Task: estimate the r2SCAN+rVV10 result for LiSiBO4 (I-4, no. 82).
Answer: bulk modulus 105 GPa

Task: estimate the r2SCAN+rVV10 result for MgHgCd2Se4 (magnesium mercury cadmium selenide) (I-42m, no. 121).
Answer: bulk modulus 53 GPa

Task: estimate the r2SCAN result for Zn2AsI (I-42d, no. 122).
Answer: bulk modulus 40 GPa

Q: What does r2SCAN+rVV10 give for In4AsP3 (Amm2, no. 38)?
A: The bulk modulus is 68 GPa.

Q: What does r2SCAN give for hexagonal MnNiGa?
A: The bulk modulus is 139 GPa.
In the lab, it shows a bulk modulus of 93.7 GPa (hexagonal, low-pressure, 300 K, synchrotron powder XRD in diamond anvil cell).

Q: What does r2SCAN+rVV10 give for AgFe2InTe4 (silver iron indium telluride) (I-42m, no. 121)?
A: The bulk modulus is 47 GPa.

Task: estimate the r2SCAN+U result for Li3FeCr2O6 (lithium iron chromium oxide) (C2/m, no. 12).
Answer: bulk modulus 136 GPa

Q: What does r2SCAN give for Cd3Ga2Se6 (R3)?
A: The bulk modulus is 36 GPa.

Q: What does r2SCAN+rVV10 give for CuIn3P2Te2 (P-4m2, no. 115)?
A: The bulk modulus is 61 GPa.

Task: estimate the r2SCAN result for Cs2Mn3S4 (cesium manganese sulfide) (Ibam, no. 72).
Answer: bulk modulus 29 GPa

Q: What does r2SCAN+rVV10 give for Cs2HgTe (Fm-3m)?
A: The bulk modulus is 15 GPa.

Task: estimate the r2SCAN result for AgAl5S8 (silver aluminum sulfide) (F-43m, no. 216).
Answer: bulk modulus 92 GPa

Task: estimate the r2SCAN+rVV10 result for Sr(SH)I (P63mc).
Answer: bulk modulus 23 GPa

Task: estimate the r2SCAN result for Ag2MgGeTe4 (I-42m, no. 121).
Answer: bulk modulus 42 GPa

Q: What does r2SCAN+rVV10 give for Cs2LiBr3 (cesium lithium bromide) (Cmcm, no. 63)?
A: The bulk modulus is 18 GPa.

Task: estimate the r2SCAN result for G-phase Hf6Co16Si7.
Answer: bulk modulus 207 GPa

Q: What does r2SCAN+U give for Cu5MgO8 (copper magnesium oxide) (I-4m2, no. 119)?
A: The bulk modulus is 175 GPa.

Q: What does r2SCAN give for the V-Co-Ir compound VCoIr (P63/mmc, no. 194)?
A: The bulk modulus is 263 GPa.

Task: estimate the r2SCAN result for Sc3Ni2Si3 (scandium nickel silicide) (Cmcm, no. 63).
Answer: bulk modulus 130 GPa

Task: estimate the r2SCAN result for Cu3Ti-type Cu3Sn.
Answer: bulk modulus 125 GPa
As measured, it has a bulk modulus of 113.8 GPa (ultrasonic pulse-echo).

Task: estimate the r2SCAN+U result for Er2Zn(SeO4)2(TeO3)2 (P-1, no. 2).
Answer: bulk modulus 44 GPa

Task: estimate the r2SCAN result for ZrTa3N6 (P21/m).
Answer: bulk modulus 324 GPa

Q: What does r2SCAN give for CaMgS2 (calcium magnesium sulfide) (R-3m, no. 166)?
A: The bulk modulus is 70 GPa.

Task: estimate the r2SCAN+rVV10 result for 2H-MoTe2 (P63/mmc).
Answer: bulk modulus 40 GPa
When MoTe2 (P63/mmc) is measured, the bulk modulus is 39.4 GPa (by x-ray diffraction under pressure, on a powder).